When sodium silver plutonium iodide (NaAgPuI6) (P312) is calculated with r2SCAN+rVV10, the atomic volume is 38.2 A^3/atom.

When barium indium zirconium selenide (Ba2InZrSe5) (Cmc2_1) is calculated with r2SCAN+rVV10, the atomic volume is 28.7 A^3/atom.

When dysprosium platinum silicide (DyPt2Si) (Pnma) is calculated with r²SCAN, the atomic volume is 17.4 A^3/atom.

We ran r²SCAN on Ag5Hg4P8Cl5 (C2/m) and found that its atomic volume is 22.2 A^3/atom.

When strontium yttrium gold silicide (SrYAuSi3) (Fmmm) is calculated with r²SCAN, the atomic volume is 21.6 A^3/atom.

We ran r²SCAN on intermetallic Y2PdGa10 (I4/mmm) and found that its atomic volume is 18.8 A^3/atom.

As measured, HfNiSn (F-43m) has a volume of 18.77 Å³/atom (diffraction). When half-Heusler HfNiSn (F-43m) is calculated with r²SCAN, the atomic volume is 18.7 A^3/atom.

When intermetallic MgPt2Al2 (Pmmn) is calculated with r²SCAN, the atomic volume is 16.6 A^3/atom.